Crystal  Symmetry  System  Functional  Remark  Result  measured
TaNb3P4  P1  -  DFT (PBE)  -  lattice constant a 3.340 Å; lattice constant b 6.190 Å; lattice constant c 6.684 Å  -
wurtzite CuCl  -  -  DFT (PBE)  -  lattice constant a 3.819 Å; lattice constant c 6.325 Å; density 4.115 g/cm³; mean distance to the nearest neighbour 2.332 Å; shortest distance between two atoms 2.332 Å  a = 3.91, c = 6.42 Å (high-temperature form, above 412 C); CuCl (phase not stated): density = 4.14 g/cm³ (cubic crystals)
antiperovskite Sr3NSb  -  bismuth-on-antimony substitution, 1 out of 7  DFT (PBE)  -  lattice constant a 5.221 Å; mean distance from the doped site to its 12 nearest neighbours 3.705 Å; change in volume per atom 0.341 %  -
SrHg  Pm-3m  In substituting for Hg, 1 in 16  r2SCAN meta-GGA  -  lattice constant a 3.973 Å; mean distance from the doped site to its 8 nearest neighbours 3.472 Å; change in volume per atom 0.538 %  -
CoPtSi4  R-3m  Ni substituting for Co, 1 in 4  DFT (PBE)  -  lattice constant a 3.916 Å; lattice constant c 19.77 Å; mean distance from the doped site to its 8 nearest neighbours 2.382 Å; change in volume per atom 0.610 %  -
Pb2FeTaO6  P4/mmm  -  DFT (PBEsol)  not the ground state  lattice constant a 3.946 Å; lattice constant c 8.036 Å; density 9.917 g/cm³; mean distance to the nearest neighbour 2.106 Å; mean distance from Fe to its 6 nearest neighbours 1.995 Å  -
ZnSiO3  Imm2  -  DFT (PBE)  -  lattice constant a 2.775 Å; lattice constant b 11.02 Å; lattice constant c 5.923 Å  -
ScAl3N4  Pmm2  lead-on-aluminum substitution (site 2 of 2), 1 out of 12  DFT (PBE)  -  lattice constant a 3.248 Å; lattice constant b 6.468 Å; lattice constant c 4.598 Å; mean distance from the doped site to its 4 nearest neighbours 2.276 Å; change in volume per atom 4.222 %  -
Hf2V2GeSi  P4mm  -  DFT (PBE)  -  lattice constant a 3.683 Å; lattice constant c 7.229 Å  -
AgAl6  C2/m  lead-on-aluminum substitution (next to 2 Ag and 10 Al), 4.17% Pb doping  DFT (PBEsol)  -  lattice constant a 9.208 Å; lattice constant b 4.080 Å; lattice constant c 6.371 Å; mean distance from the doped site to its 12 nearest neighbours 3.010 Å; change in volume per atom 3.500 %  -
Fe3InC  Pm-3m  aluminum-on-indium substitution, 12.5% Al doping  DFT (PBEsol)  -  lattice constant a 3.801 Å; mean distance from the doped site to its 12 nearest neighbours 2.629 Å; change in volume per atom -1.003 %  -
AlBN2  -  (11-20)-oriented film, ~7 Å thick  DFT (PBE)  -  lattice constant a 4.688 Å; lattice constant b 4.973 Å; mean distance to the nearest neighbour 1.597 Å; height between the outermost atoms 6.008 Å  -
CuAu-ordered CuGaSe2  -  silicon-on-gallium substitution, 1 out of 8  DFT (PBEsol)  -  lattice constant a 3.943 Å; lattice constant c 5.543 Å; mean distance from the doped site to its 4 nearest neighbours 2.374 Å; change in volume per atom 0.275 %  -
NbSiC2  Cm  antimony-on-silicon substitution (site 2 of 2), (11-20) biaxial strain ε_∥ = +1.2% (ordered-cell indexing), 25% Sb  DFT (PBE)  -  lattice constant a 5.642 Å; lattice constant b 3.289 Å; lattice constant c 11.15 Å; mean distance from the doped site to its 4 nearest neighbours 2.123 Å; change in volume per atom 2.933 %  -
BiSbSe2Te  -  silicon-on-antimony substitution in a sheet, 1 out of 7  r2SCAN meta-GGA  -  lattice constant a 4.164 Å; height between the outermost atoms 7.075 Å; mean distance from the doped site to its 6 nearest neighbours 2.755 Å; change in area per atom -1.080 %  -
beta-Si3N4  -  oxygen-on-nitrogen substitution (site 1 of 2), 3.12% O doping  DFT (PBEsol)  -  lattice constant a 7.618 Å; lattice constant c 2.928 Å; mean distance from the doped site to its 3 nearest neighbours 1.804 Å; change in volume per atom 0.350 %  -
CaGe  Cmcm  -  DFT-LDA  -  lattice constant a 4.427 Å; lattice constant b 10.59 Å; lattice constant c 3.931 Å; density 4.062 g/cm³; mean distance to the nearest neighbour 2.787 Å; shortest distance between two atoms 2.543 Å  a = 4.57, b = 10.832, c = 3.998 Å (single crystal, 200 K, single-crystal X-ray diffraction, on the paper's own axes)
Al2NP  R3m  carbon-on-phosphorus substitution, 1 out of 7  DFT (PBE)  -  lattice constant a 3.418 Å; lattice constant c 17.32 Å; mean distance from the doped site to its 4 nearest neighbours 1.954 Å; change in volume per atom -4.593 %  -
Sn2GeSeTe2  P3m1  bismuth-on-tellurium substitution (6-fold site), 1 out of 8  r2SCAN meta-GGA  -  lattice constant a 4.263 Å; lattice constant c 11.28 Å; mean distance from the doped site to its 6 nearest neighbours 3.158 Å; change in volume per atom -0.607 %  -
Ni3Ga4  C2/m  -  DFT (PBEsol)  -  lattice constant a 11.43 Å; lattice constant b 3.779 Å; lattice constant c 4.785 Å; density 7.630 g/cm³; mean distance to the nearest neighbour 2.402 Å; β of the conventional cell 106.6 °  -
Zn3S2Se  P3m1  Cd substituting for Zn (site 6 of 6), 1 in 18  r2SCAN meta-GGA  -  lattice constant a 3.887 Å; lattice constant c 19.17 Å; mean distance from the doped site to its 4 nearest neighbours 2.563 Å; change in volume per atom 1.525 %  -
KMnO2  Pnma  -  DFT (PBEsol)  -  lattice constant a 12.65 Å; lattice constant b 2.854 Å; lattice constant c 6.213 Å  -
Cu  I4/mmm  (001) biaxial strain, ε_∥ = -0.8%  DFT (PBE)  -  lattice constant a 2.554 Å; lattice constant c 3.659 Å  -
RbCOF3  P21/c  -  r2SCAN meta-GGA  -  lattice constant a 5.689 Å; lattice constant b 7.345 Å; lattice constant c 8.890 Å  -
AlTaO4  C2/c  -  DFT (PBEsol)  -  lattice constant a 6.330 Å; lattice constant b 10.01 Å; lattice constant c 4.721 Å; density 7.971 g/cm³; mean distance to the nearest neighbour 1.858 Å; β of the conventional cell 130.8 °  AlTaO4 (alumotantite, Pbcn): density = 7.47 g/cm³
GeSi2O6  C222  -  DFT (PBE)  -  lattice constant a 5.168 Å; lattice constant b 9.101 Å; lattice constant c 5.698 Å; density 2.785 g/cm³; mean distance to the nearest neighbour 1.638 Å; mean distance from Si to its 4 nearest neighbours 1.624 Å  -
Mo3CrCN3  P3m1  -  r2SCAN meta-GGA  -  lattice constant a 2.852 Å; lattice constant c 11.00 Å  -
Cd2SSe  P3m1  silver-on-cadmium substitution (site 2 of 6), 5.56% Ag doping  r2SCAN meta-GGA  -  lattice constant a 4.232 Å; lattice constant c 20.89 Å; mean distance from the doped site to its 4 nearest neighbours 2.596 Å; change in volume per atom -0.572 %  -
GeSi4C5  Cm  boron-on-carbon substitution (site 4 of 5), 1 out of 15  DFT (PBE)  -  lattice constant a 10.44 Å; lattice constant b 3.138 Å; lattice constant c 7.693 Å; mean distance from the doped site to its 4 nearest neighbours 1.958 Å; change in volume per atom 1.517 %  -
gamma-P3N5  -  silicon-on-phosphorus substitution (4-fold site), 1 out of 12  r2SCAN meta-GGA  -  lattice constant a 2.624 Å; lattice constant b 12.90 Å; lattice constant c 4.440 Å; mean distance from the doped site to its 4 nearest neighbours 1.694 Å; change in volume per atom 0.960 %  -
InAlPAs  P3m1  selenium-on-arsenic substitution, (0001) biaxial strain ε_∥ = +1% (ordered-cell indexing), 25% Se  DFT (PBEsol)  -  lattice constant a 4.119 Å; lattice constant c 6.679 Å; mean distance from the doped site to its 4 nearest neighbours 2.632 Å; change in volume per atom 0.375 %  -
Li2ZrWO6  R3  N substituting for O (site 1 of 2), 8.33% N  DFT (PBE)  -  lattice constant a 5.236 Å; lattice constant c 14.09 Å; mean distance from the doped site to its 4 nearest neighbours 2.211 Å; change in volume per atom 1.093 %  -